Calculated properties

Calculations on hexagonal PbSi (space group P63mc) with PBE (remark: doubtful) yield a density of states within about 0.2 eV of the Fermi energy of 0.074 states/eV per atom. Calculations on orthorhombic PtIrGeSi (space group Pmn21) with LDA (VWN) yield a density of states within about 0.2 eV of the Fermi energy of 0.144 states/eV per atom. Calculations on tetragonal FePtPd6 (space group P4/mmm) (at the lattice parameters of FePtNi6) with BLYP yield a density of states within about 0.2 eV of the Fermi energy of 0.914 states/eV per atom, a spin polarisation near the Fermi level of -7.03 % and a largest local spin magnetic moment μ_spin of 2.773 μ_B. Calculations on hexagonal Fe6GaSb (space group P-6m2) (FM) with LDA yield a density of states within about 0.2 eV of the Fermi energy of 0.855 states/eV per atom, a spin polarisation near the Fermi level of -29.29 % and a largest local spin magnetic moment μ_spin of 2.146 μ_B. With PBE, we obtain for tetragonal Ba2RuTaO6 (space group P4/mmm) (biaxially strained by +3% in the (001) plane) a density of states within about 0.2 eV of the Fermi energy of 0.296 states/eV per atom, a spin polarisation near the Fermi level of -48.66 %, a largest local spin magnetic moment μ_spin of 0.940 μ_B, an energy difference ΔE with respect to the unstrained lattice of 24.49 meV per atom and an average in-plane normal stress (+ tensile, − compressive) of 9.360 GPa. With PBEsol, we obtain for tetragonal TiTaCo6 (space group P4/mmm) (+3% axial strain in the [100] direction) a density of states within about 0.2 eV of the Fermi energy of 1.149 states/eV per atom, an energy difference ΔE with respect to the unstrained lattice of 7.217 meV per atom and a uniaxial normal stress (compression negative) of 7.103 GPa. Calculations on rhombohedral ZrNbC2 (space group R-3m) with PBEsol yield a density of states within about 0.2 eV of the Fermi energy of 0.315 states/eV per atom and an average vF of 6.316 10⁵ m/s. Calculations on MnTe (space group P63/mmc) (+1% biaxial strain in the (11-20) plane) with LDA yield a density of states within about 0.2 eV of the Fermi energy of 0.502 states/eV per atom, an average vF of 2.809 10⁵ m/s and a largest local spin magnetic moment μ_spin of 3.535 μ_B. Experiment gives unstrained MnTe (NiAs type, P63/mmc) an ordered moment of 5 μB (for Mn). Calculations on orthorhombic TiSi (titanium monosilicide) (space group Cmmm) (+0.8% axial strain in the [001] direction) with PBE yield a density of states within about 0.2 eV of the Fermi energy of 0.590 states/eV per atom, an energy difference ΔE with respect to the unstrained lattice of 0.522 meV per atom and a uniaxial normal stress (compression negative) of 1.267 GPa. With PBE, we obtain for orthorhombic Ca2CdGe (space group Fmmm) (+2% axial strain in the [001] direction) a density of states within about 0.2 eV of the Fermi energy of 0.347 states/eV per atom, an energy difference ΔE with respect to the unstrained lattice of 1.541 meV per atom and a uniaxial normal stress (compression negative) of 1.101 GPa. With PBE, we obtain for tetragonal Sr2TiNbO6 (space group P4/mmm) (biaxially strained by +1.5% in the (001) plane) a density of states within about 0.2 eV of the Fermi energy of 0.217 states/eV per atom, an energy difference ΔE with respect to the unstrained lattice of 6.085 meV per atom and an average in-plane normal stress (+ tensile, − compressive) of 5.105 GPa. Calculations on Zr2Ir (space group I4/mcm) (+1% biaxial strain in the (001) plane, other dimensions held) with WC yield a density of states within about 0.2 eV of the Fermi energy of 1.107 states/eV per atom. With PBE, we obtain for La2Sc2PbSi (space group I4mm) (on the lattice of La2Sc2GeSi) a density of states within about 0.2 eV of the Fermi energy of 1.238 states/eV per atom. With PBE, we obtain for ScB3P4 (space group R3m) (at 3 GPa) a density of states within about 0.2 eV of the Fermi energy of 0.399 states/eV per atom. With r2SCAN, we obtain for ZrTiN2 (space group P4/mmm) (at 1.5 GPa) a density of states within about 0.2 eV of the Fermi energy of 0.417 states/eV per atom and an average vF of 7.281 10⁵ m/s. Calculations on bcc cobalt with PBE yield a density of states within about 0.2 eV of the Fermi energy of 1.497 states/eV per atom, an average vF of 3.219 10⁵ m/s, a spin polarisation near the Fermi level of -80.69 % and a largest local spin magnetic moment μ_spin of 1.852 μ_B. In the lab, Co (Im-3m) shows an ordered moment of 1.7 μB (film, for Co). With revPBE, we obtain for half-Heusler MnPdSb (space group F-43m) a density of states within about 0.2 eV of the Fermi energy of 0.310 states/eV per atom, an average vF of 7.556 10⁵ m/s, a spin polarisation near the Fermi level of 45.63 % and a largest local spin magnetic moment μ_spin of 3.925 μ_B. In the lab, it shows an ordered moment of 3.95 μB (for Mn, XMCD sum rules). With PBE+D3(BJ), we obtain for hexagonal VSeTe (space group P-6m2) a density of states within about 0.2 eV of the Fermi energy of 0.664 states/eV per atom, a spin polarisation near the Fermi level of -29.01 % and a largest local spin magnetic moment μ_spin of 0.784 μ_B. With r2SCAN, we obtain for hexagonal LuNi5 (space group P6/mmm) a density of states within about 0.2 eV of the Fermi energy of 0.727 states/eV per atom, a spin polarisation near the Fermi level of -50.42 % and a largest local spin magnetic moment μ_spin of 0.434 μ_B. With PBEsol, we obtain for orthorhombic CuBiF4 (space group Cmmm) (P = 8 GPa) (remark: doubtful) a density of states within about 0.2 eV of the Fermi energy of 0.363 states/eV per atom. With LDA, we obtain for hexagonal TaMoS4 (space group P-6m2) (biaxially strained by +1.5% in the (0001) plane) a density of states within about 0.2 eV of the Fermi energy of 0.385 states/eV per atom. Calculations on orthorhombic TaNbN2 (space group Imm2) with PBE yield a density of states within about 0.2 eV of the Fermi energy of 0.060 states/eV per atom. Calculations on rhombohedral Hf2Zr3CN4 (space group R-3m) with r2SCAN yield a density of states within about 0.2 eV of the Fermi energy of 0.311 states/eV per atom. With rev-vdW-DF2, we obtain for tetragonal ThRu2Ge2 (space group I4/mmm) (uniaxial strain ∥ [110]: +1.6%, transverse dimensions constant) a density of states within about 0.2 eV of the Fermi energy of 0.475 states/eV per atom. With r2SCAN+rVV10, we obtain for LaNi2Ge2 (space group I4/mmm) (on the lattice of LaNi2P2) a density of states within about 0.2 eV of the Fermi energy of 0.743 states/eV per atom. With r2SCAN, we obtain for V2PAsS6 (space group Cm) a density of states within about 0.2 eV of the Fermi energy of 0.480 states/eV per atom, a spin polarisation near the Fermi level of 99.83 % and a largest local spin magnetic moment μ_spin of 1.896 μ_B. Calculations on orthorhombic RuTaO4 (space group Cmmm) (P = 15 GPa) with PW91 yield a density of states within about 0.2 eV of the Fermi energy of 0.567 states/eV per atom. With PBEsol, we obtain for rhombohedral PdAu (space group R-3m) (biaxially strained by +1.5% in the (10-10) plane) a density of states within about 0.2 eV of the Fermi energy of 0.650 states/eV per atom, an average vF of 5.184 10⁵ m/s, an energy difference ΔE with respect to the unstrained lattice of 5.062 meV per atom and an average in-plane normal stress (+ tensile, − compressive) of 3.400 GPa. Calculations on cubic CdTe (cadmium telluride) (space group Fm-3m) (at the lattice parameters of MnTe) with PBE (remark: doubtful) yield a density of states within about 0.2 eV of the Fermi energy of 0.398 states/eV per atom. Calculations on trigonal Li2F (space group P-3m1) (+0.8% axial strain in the [11-20] direction) with PBE (remark: doubtful) yield a density of states within about 0.2 eV of the Fermi energy of 0.137 states/eV per atom. Calculations on L10 TiGa (biaxially strained by +1.2% in the (001) plane) with PBEsol yield a density of states within about 0.2 eV of the Fermi energy of 0.719 states/eV per atom, an average vF of 4.195 10⁵ m/s and an energy difference ΔE with respect to the unstrained lattice of 2.440 meV per atom. With WC, we obtain for a sheet of TaWSe4 a density of states within about 0.2 eV of the Fermi energy of 0.523 states/eV per atom.